DFT results

Task: estimate the DFT-PBEsol result for Ta2NbC2 (R-3m, #166) (remark: without LO-TO splitting).
Answer: highest-frequency Γ mode without LO–TO splitting 641 1/cm

Task: estimate the HSE06+D3 result for ruthenium tetroxide (I-42m, #121) (at 6 GPa).
Answer: lattice parameter a 4.084 Å, unit-cell edge length c 7.643 Å, volumetric mass density 4.301 g/cm3, ⟨dNN⟩ 1.666 Å, distance from ruthenium to the closest atom in its first coordination shell 1.666 Å and longest center-to-vertex distance in the Ru coordination polyhedron 1.666 Å
When RuO4 (monoclinic, C2/c) at ambient pressure is measured, the density is 3.29 g/cm³ (298 K).

Task: estimate the DFT (r2SCAN) result for InCd2KSe4 (I-42m, #121) (+2% (001) biaxial strain).
Answer: min. optical phonon freq. at Γ (imag. as negative) 43.32 1/cm

Q: What does DFT (r2SCAN) give for ordered Au2Sb0.5P0.5Bi (I-4, #82)?
A: The V/N is 25.5 Å^3/atom.

Task: estimate the DFT-PBEsol result for BaSrTiS4 (P21/m).
Answer: me* 1.03 mₑ

Q: What does r²SCAN+D3(BJ)-ATM give for lanthanum aluminate (Imma, #74) (constrained to the YAlO3 lattice)?
A: The static relative permittivity is 20.6.
When unstrained LaAlO3 (phase not stated) is measured, the static permittivity is 23.4 (substrate, microwave).

Q: What does DFT (r2SCAN) give for AgYSSe (P2_1, #4)?
A: The ΔEf is -1.51 eV per atom.

Task: estimate the DFT-PBEsol result for Sn2ScLiO6 (R3, #146) (uniaxial strain ε = +1.2% along [0001]).
Answer: min. optical phonon freq. at Γ (imag. as negative) 161.7 1/cm

Q: What does PET-OMat-S (machine-learned potential) give for PdIrHf2 (I4/mmm, #139)?
A: The ΔEf is -0.82 eV per atom.

Q: What does hybrid DFT (HSE06) give for Nb3Sc4Se (Cmmm, #65)?
A: The ΔEf is 0.21 eV per atom.

Task: estimate the DFT (r2SCAN) result for KCuH2 (C2/m) (+3% uniaxial strain along [001], other dimensions held).
Answer: static relative permittivity 9.1

Task: estimate the DFT (r2SCAN) result for BiYO3 (R-3, #148) (at 2 GPa).
Answer: lattice parameter a 6.003 Å, unit-cell edge length c 14.50 Å, volumetric mass density 7.615 g/cm3, ⟨dNN⟩ 2.231 Å and Y-site bond length averaged over the 6 nearest neighbours 2.284 Å

Q: What does PBEsol+SOC give for RbCeS2 (R-3m) (-1.2% uniaxial strain along [1-100])?
A: The maximum spin magnetic moment on a single atom is 0.864 μ_B and the max. abs. orbital moment on a single atom is 0.689 μ_B.

Q: What does WC give for ordered Mg0.5Zn0.5Pd (Cmmm, #65)?
A: The D(E) averaged from about 0.2 eV below to about 0.2 eV above EF is 0.292 states/eV per atom and the ⟨vF⟩ is 8.062 10⁵ m/s.

Q: What does r²SCAN+rVV10 give for VW2Se4Te2 (P3m1, #156)?
A: The V/N is 22.8 Å^3/atom.

Task: estimate the hybrid DFT (HSE06) result for BiLaNa2S4 (P2/m, #10) (remark: doubtful: it includes the strain energy of another functional's geometry).
Answer: ΔEf -1.42 eV per atom

Q: What does DFT (LDA) give for δ′-NbN (P63/mmc) (+1.5% uniaxial strain along [1-100])?
A: The V/N is 10.6 Å^3/atom.
In experiments on unstrained NbN (P63/mmc), the volume is 10.55 Å³/atom (diffraction).

Task: estimate the TM result for PtS2 (P63mc).
Answer: theoretical VBM–CBM gap 0.99 eV
As measured, PtS2 (P-3m1) has a band gap of 0.95 eV (layer-type structure).

Q: What does BEEF-vdW give for PdTe5 (P-1, #2)?
A: The V/N is 30.3 Å^3/atom.

Q: What does hybrid DFT (HSE06) give for ZnAu2LaGe (I-4m2, #119)?
A: The theoretical VBM–CBM gap is 0.00 eV.

Task: estimate the hybrid DFT (HSE06) result for Al2CuMo (P4/mmm, #123).
Answer: single-crystal elastic constant C13 105.4 GPa, single-crystal elastic constant C33 268.0 GPa, single-crystal elastic constant C44 105.7 GPa, maximum spin magnetic moment on a single atom 0.644 μ_B, Poisson's ratio νH in the Hill approximation 0.241 and longitudinal sound velocity vl (polycrystalline) 6.750 km s⁻¹

Q: What does DFT (r2SCAN) give for NaRbSe (P4/nmm, #129)?
A: The me* is 0.26 mₑ.

Q: What does BLYP give for LaPbSbO6 (P312)?
A: The Hill-averaged shear modulus GH is 45.02 GPa, the Young's modulus (Voigt–Reuss–Hill average) is 118.3 GPa, the single-crystal elastic constant C11 is 191.5 GPa, the single-crystal elastic constant C12 is 98.43 GPa and the single-crystal elastic constant C13 is 70.72 GPa.

Task: estimate the hybrid DFT (HSE06) result for ZnCdSSe (Cm) (-1% biaxial strain in the (001) plane).
Answer: theoretical minimum vertical band gap 2.134 eV
As measured, Cd0.5Zn0.5S0.5Se0.5 (wurtzite, P63mc) has a band gap of 2.43 eV (film, 300 K, optical transmission).

Task: estimate the r²SCAN-L result for Ni3Si (Pm-3m) (+1% uniaxial strain along [110]).
Answer: theoretical VBM–CBM gap 0.00 eV
In the lab, unstrained Ni3Si (Pm-3m) shows a band gap of 0 eV (metallic, no gap).

Task: estimate the r²SCAN+rVV10 result for Zn3Mo (Pmm2, #25).
Answer: D(E) averaged from about 0.2 eV below to about 0.2 eV above EF 0.343 states/eV per atom and ⟨vF⟩ 4.423 10⁵ m/s

Task: estimate the DFT-PBEsol result for Al4YLa3S12 (Pm, #6) (remark: doubtful).
Answer: me* 1.17 mₑ

Q: What does DFT (r2SCAN) give for PdNi (R-3m, #166)?
A: The total magnetic moment per atom is 0.57 μ_B/atom.

Q: What does r²SCAN+SOC give for CaK2Te2 (Ibam, #72)?
A: The V/N is 43.2 Å^3/atom.

Task: estimate the MACE-MPA-0 (machine-learned potential) result for Al5N3As2 (Cm, #8) (remark: doubtful: it relaxed to a cell whose proportions differ from the given one's by over 8%).
Answer: ΔEf -0.86 eV per atom

Task: estimate the DFT-PBEsol result for Zn5CdS6 (R3m, #160).
Answer: min. optical phonon freq. at Γ (imag. as negative) 34.67 1/cm, average κL at 300 K 13.05 W/m·K, lattice thermal conductivity κ⊥ (normal to c) at 300 K 15.09 W/m·K, c-axis component of the lattice thermal conductivity tensor at 300 K 8.982 W/m·K and isotropic average of the lattice thermal conductivity tensor at 300 K in the absence of isotopic disorder 14.07 W/m·K

Task: estimate the HSE12s result for SnCu2Te3 (Imm2, #44) (+1.6% (001) biaxial strain).
Answer: energy difference ΔE with respect to the unstrained lattice 2.766 meV per atom and mean biaxial stress (tension positive) 0.936 GPa